[DFT-PBEsol] tetragonal tungsten diphosphide (WP2) [I4/mcm, No. 140]: density of states N(E) averaged over approximately E_F ± 0.2 eV = 0.545 states/eV per atom
[DFT (r2SCAN)] monoclinic Pt5 Rh2 [C2/m, No. 12]: shortest Pt nearest-neighbour distance = 2.723 Å, maximum first-shell bond length around platinum = 2.812 Å
[PBEsol+DMFT] monoclinic Cu1 Ga1 Pd4 [C2/m, No. 12]: highest long-lived on-site d-electron moment in the paramagnetic (PM) phase = 0.006 Bohr magnetons, largest unscreened (instantaneous) d-shell local moment = 0.659 Bohr magnetons, effective mass enhancement = 1.029
[HSE12s] tetragonal gold monoselenide (AuSe) [I4/m, No. 87]: theoretical VBM–CBM gap = 0.00 eV [experiment: AuSe (β, C2/m): band gap 0.7 eV (bulk)]
[MACE-MPA-0 (machine-learned potential)] Tl6AlGaPtO8 [F-43m]: volume = 17.0 Å^3/atom
[DFT-PBEsol] cubic Ru3 V1 [Pm-3m, No. 221]: density of states N(E) averaged over approximately E_F ± 0.2 eV = 1.160 states/eV per atom, average v_F = 4.460 10⁵ m/s, Hill-averaged shear modulus G_H = 152.2 GPa, Young's modulus E in the Hill approximation = 392.1 GPa, elastic constant C11 = 442.6 GPa, elastic constant C12 = 240.4 GPa
[MACE-MPA-0 (machine-learned potential)] tetragonal Co1 Pd4 Sn5 [P4/mmm, No. 123]: compression modulus = 90 GPa
[WC] tetragonal In1 Mn1 Pd6 [P4/mmm, No. 123]: density of states N(E) averaged over approximately E_F ± 0.2 eV = 0.862 states/eV per atom, spin polarization ratio near the Fermi energy = 2.21 %, highest spin magnetic moment among all atomic sites = 3.630 Bohr magnetons
[SevenNet-0 (machine-learned potential)] tetragonal Hf1 O4 W1 [I-4m2, No. 119] (remark: doubtful: it relaxed to a cell whose proportions differ from the given one's by over 8%): elastic constant C44 = 15.91 GPa, Voigt-Reuss-Hill Poisson ratio ν_VRH = 0.403, polycrystalline longitudinal elastic wave velocity v_l = 4.376 km s⁻¹, S-wave velocity of the polycrystalline material = 1.767 km s⁻¹, elastic-constant Debye temperature T_D = 246.6 K
[optB88-vdW] Pb2SnSiSb4 [I-4]: theoretical VBM–CBM gap = 0.00 eV
[DFT-PBEsol] tetragonal Ga1 Hg1 Ni2 [P4_2/mmc, No. 131]: ΔE_f = -0.13 eV/atom
[MACE-MPA-0 (machine-learned potential)] tetragonal Ba1 Mn1 O4 Pb1 [I4mm, No. 107]: volume = 15.1 Å^3/atom
[hybrid DFT (HSE06)] monoclinic Mg1 Se6 Sn5 [C2/m, No. 12]: volume = 26.4 Å^3/atom
[HSE12s] trigonal C1 N4 Ru2 Ta3 [P3m1, No. 156]: density of states N(E) averaged over approximately E_F ± 0.2 eV = 0.497 states/eV per atom
[hybrid DFT (HSE06)] cubic Cs2 F6 Li1 Rh1 [Fm-3m, No. 225]: ρ_calc = 5.085 g/cm^3, average nearest-neighbor distance = 2.243 Å, unit-cell edge length a = 8.616 Å, average of the 6 shortest interatomic distances from the Li site = 2.304 Å
[MS-PBEl] tetragonal Ge3 Hg4 Sr1 [P4/mmm, No. 123]: ΔE_f = -0.18 eV/atom
[r2SCAN+D4] monoclinic Ag3 Cs2 K1 O6 [C2/m, No. 12] (remark: doubtful: it includes the strain energy of another functional's geometry): ΔE_f = -0.75 eV/atom
[LDA (VWN)] RhCo3Ni2Al6 [I4/mmm]: density of states N(E) averaged over approximately E_F ± 0.4 eV = 0.548 states/eV per atom, highest spin magnetic moment among all atomic sites = 0.000 Bohr magnetons
[DFT (LDA)] triclinic Bi1 Ga1 Te2 [P-1, No. 2]: density of states N(E) averaged over approximately E_F ± 0.4 eV = 0.352 states/eV per atom
[DFT-PBEsol] rhombohedral Cd4 Se2 Sn3 Te5 [R3m, No. 160]: density of states N(E) averaged over approximately E_F ± 0.4 eV = 0.199 states/eV per atom
[r2SCAN+rVV10] orthorhombic chromium thiobromide (CrSBr) [Pmmn, No. 59]: highest spin magnetic moment among all atomic sites = 3.055 Bohr magnetons [experiment: ordered moment 3.09 μB (for Cr, at 1.8 K, by neutron diffraction, on a powder)]
[PBE0] orthorhombic elemental fluorine (F) [Fmmm, No. 69], at 4 GPa: theoretical E_g^dir = 6.207 eV
[MACE-MPA-0 (machine-learned potential)] tetragonal B2 Ir1 Pd1 Sc1 [I-4m2, No. 119], cell parameters taken from ScIrCoB2: compression modulus = 381 GPa
[DFT-PBEsol] hexagonal ordered HfRhGa0.5Al0.5 [P-6m2, No. 187] (remark: without LO-TO splitting): highest-frequency Γ mode without LO–TO splitting = 335 cm⁻¹
[hybrid DFT (HSE06)] Fe2PtNiN [P4/mmm], at 5 GPa: theoretical VBM–CBM gap = 0.00 eV
[MACE-MPA-0+D3(BJ) (machine-learned potential)] rhombohedral Cu1 In1 S2 [R-3m, No. 166]: volume = 22.4 Å^3/atom [experiment: Cu1 In1 S2 (I-42d): volume 21.20 Å³/atom (diffraction)]
[PET-OMAD-S (machine-learned potential)] orthorhombic ordered Mg0.25Cd0.25Zn0.25Hg0.25S [Pmm2, No. 25]: ΔE_f = -0.75 eV/atom
[HSE06+BSE] monoclinic Mg3 Nb2 O8 [C2/m, No. 12], uniaxial strain ε = -2% along [100]: lowest direct exciton binding energy = 1.687 eV, first bright exciton energy E_X = 4.710 eV, energy at which optical absorption first reaches 10 per micrometre = 5.244 eV, reflectivity at 589 nm = 10.68 %, refractive index at 589 nm = 1.971
[sX-LDA] triclinic C15H26O3S [P1, No. 1], at 1.5 GPa: theoretical E_g^dir = 5.563 eV
[PET-MAD-S 1.6 (machine-learned potential)] orthorhombic ordered InP0.6Sb0.4 [Imm2, No. 44]: Hill-averaged shear modulus G_H = 26.02 GPa, Young's modulus E in the Hill approximation = 67.31 GPa, Voigt-Reuss-Hill Poisson ratio ν_VRH = 0.293, H_V (empirical estimate) = 3.930 GPa, polycrystalline longitudinal elastic wave velocity v_l = 4.134 km s⁻¹, S-wave velocity of the polycrystalline material = 2.236 km s⁻¹
[DFT (r2SCAN)] rhombohedral Ba1 Bi1 Br1 Ca1 [R-3m, No. 166], uniaxial strain ε = -3% along [1-100]: theoretical VBM–CBM gap = 2.09 eV
[TASK] Al3Ga3S6TeSe2 [Cm]: theoretical E_g^dir = 1.727 eV